When C$_{10}$H$_7$As$_3$ (#2) is calculated with rVV10, the theoretical band gap is 1.3 eV.
We ran WC on Al4 Cu1 Ni2 (#160) and found that its theoretical band gap is 0.0 eV.
We ran DD-r2SCANH on Ba2 La1 O6 Ta1 (#12) and found that its theoretical band gap is 5.9 eV.
When Ir1 La6 O12 (#148) is calculated with WC, the theoretical band gap is 0.6 eV.
We ran DFT-r2SCAN on Cd5 Mg1 Se6 (#146) and found that its theoretical band gap is 1.4 eV.
When Br5 Cl1 Ge1 K2 (#107) is calculated with CAM-B3LYP, the theoretical band gap is 4.7 eV.
We ran DFT-HSE06 on O8 Sr3 V2 (#166) and found that its theoretical band gap is 5.4 eV. In experiments on it, the optical gap is 3.75 eV (powder, diffuse reflectance edge).
When S1 Se1 Te2 Zn4 (#8) (under uniaxial strain of +1.6% in the [001] direction, other dimensions fixed) is calculated with DFT-HSE06, the theoretical band gap is 1.8 eV.
We ran DFT-r2SCAN on Sc3PdNi2 (P4/mmm) and found that its theoretical band gap is 0.0 eV.
When Ag2 Fe1 La4 (#12) (under 6 GPa pressure) is calculated with DFT-PBEsol, the theoretical band gap is 0.0 eV.
When As4 B1 Ga4 P1 (#44) (+2% (100) biaxial strain) is calculated with WC, the theoretical band gap is 0.2 eV.
When In1 Tm1 Zn1 (#194) is calculated with DFT-HSE06, the theoretical band gap is 0.0 eV.
We ran DFT-r2SCAN on F5 In2 O1 W1 (#107) and found that its theoretical band gap is 0.0 eV.
When Cd3 S1 Se3 Zn1 (#156) is calculated with SCAN0, the theoretical band gap is 2.5 eV.
When alpha-oxygen (O) is calculated with HISS, the theoretical band gap is 5.5 eV.
When In2 Mo1 Ni12 V1 (#139) is calculated with PBEsol+DMFT, the theoretical band gap is 0.0 eV.
When S6 Se1 Sn2 Ta2 Te1 (#8) is calculated with DFT-PBEsol, the theoretical band gap is 0.0 eV.
We ran r2SCAN+rVV10 on As3 B2 In2 P1 (#8) (+1.5% biaxial strain in (010), no Poisson relaxation) and found that its theoretical band gap is 0.0 eV.
We ran evGW@r2SCAN on C$_{16}$H$_{22}$O$_8$ (#2) and found that its theoretical band gap is 6.3 eV.
We ran HSE03 on As1 Au1 Na2 S4 (#31) (lattice parameters set to AgNa$_2$AsS$_4$ values) and found that its theoretical band gap is 1.8 eV.
We ran HSE12 on Cs1 Gd4 Rb3 S8 (#166) and found that its theoretical band gap is 3.2 eV.
We ran QSGW on InBN2 (P3m1) (on the lattice of GaBN2) and found that its theoretical band gap is 3.3 eV.
We ran GW (G0W0 from HSE06) on Mg2CdZnTe4 (Cm) and found that its theoretical band gap is 2.9 eV.
We ran DFT-r2SCAN on Al3 In1 Nb12 (#47) (uniaxially strained by -0.75% along [010]) and found that its theoretical band gap is 0.0 eV.